Ga2Al4AsBi5 (P3m1), +2% biaxial strain in the (11-20) plane; r2SCAN; volume: 31.4 Å³ per atom
CdTiO3 (Pnma); MACE-MPA-0 (machine-learned potential); volume: 11.4 Å³ per atom; vs experimental value: CdTiO3 (Pna21): volume = 11.03 Å³/atom (diffraction)
Pd3Co3Fe (Imm2, #44), under 4 GPa pressure; PBEsol; volume: 12.3 Å³ per atom
Fe3Mn13 (Amm2, #38); MACE-MPA-0 (machine-learned potential); volume: 11.1 Å³ per atom
C3H3N7S3 (P-1, #2); rVV10; volume: 13.4 Å³ per atom
Al2InSc2N5 (R3m, #160), under 1.5 GPa pressure; PBEsol; volume: 10.3 Å³ per atom
orthorhombic silicon(IV) sulfide, +2% [001] uniaxial strain; r²SCAN+D3(BJ); volume: 24.5 Å³ per atom; vs experimental value: unstrained SiS2 (Ibam): volume = 24.96 Å³/atom (diffraction)
AuTa4C2As (P-6m2, #187), (0001) biaxial strain, ε = -0.8%; PBEsol; volume: 14.2 Å³ per atom
Ga4HgP4Te (R3m, #160); r2SCAN; volume: 22.6 Å³ per atom
Hf3TaSe7Te (P3m1); r²SCAN+rVV10; volume: 25.1 Å³ per atom
Lu3O (P63/mcm, #193), (10-10) biaxial strain, ε = -0.8%; HSE06; volume: 21.9 Å³ per atom
BiRhSe (P213, #198), under 6 GPa pressure; LDA; volume: 19.4 Å³ per atom
Sc2C3N6 (R-3c, #167), under 5 GPa pressure; PBEsol; volume: 12.5 Å³ per atom
GeSn4S2Te3 (I4/mmm, #139); r2SCAN; volume: 28.2 Å³ per atom
Zr4Ba4O11 (Amm2, #38); MACE-MPA-0 (machine-learned potential) (remark: doubtful); volume: 16.2 Å³ per atom
Zr3NbSb2As2 (P-6m2); r2SCAN; volume: 21.8 Å³ per atom
C4H24Cl2N8NiO8Se4 (P-1, #2); rVV10; volume: 10.4 Å³ per atom
Ga3InN3Sb (Cm, #8); r2SCAN; volume: 16.0 Å³ per atom
lutetium sesquisulfide (Pnma, #62), -2% [001] uniaxial strain; r2SCAN; volume: 20.2 Å³ per atom
Co7Fe (Pmmm, #47); EAM (force field); volume: 11.2 Å³ per atom
elemental selenium (Cmme, #67), under 3 GPa pressure; optB88-vdW; volume: 26.7 Å³ per atom; vs experimental value: Se (P21/c) at ambient pressure: volume = 28.47 Å³/atom (173 K, diffraction)
CdAl4Sb4O (R3m); SevenNet-0 (machine-learned potential); volume: 27.7 Å³ per atom
wakefieldite (yttrium vanadate), (100) biaxial strain, ε = -2%; HSE06; volume: 12.9 Å³ per atom; vs experimental value: unstrained YVO4 (I41/amd): volume = 13.28 Å³/atom (diffraction)
Sc5Sb (Cmmm, #65), under 2 GPa pressure; CHGNet 0.3.0 (machine-learned potential); volume: 22.6 Å³ per atom
Co12Mo2WTa (P-6m2, #187), (0001) biaxial strain, ε = -2%; PBEsol; volume: 10.9 Å³ per atom
Cu5PtPd2 (Cmmm, #65); PET-OMat-S (machine-learned potential); volume: 13.3 Å³ per atom
Ga2LaAg3O6 (C2/m, #12); HSE06; volume: 14.0 Å³ per atom
MgZnAg4Si2S8 (Amm2); r2SCAN; volume: 21.2 Å³ per atom
Zn5SeTe4 (I-4m2, #119); PBEsol; volume: 26.7 Å³ per atom
NiPtRu4 (P3m1, #156); PET-OMat-S (machine-learned potential); volume: 13.7 Å³ per atom
Cu5U (F-43m, #216); PBEsol; volume: 13.7 Å³ per atom
TaNb2W4Cu (R-3m); r2SCAN; volume: 16.2 Å³ per atom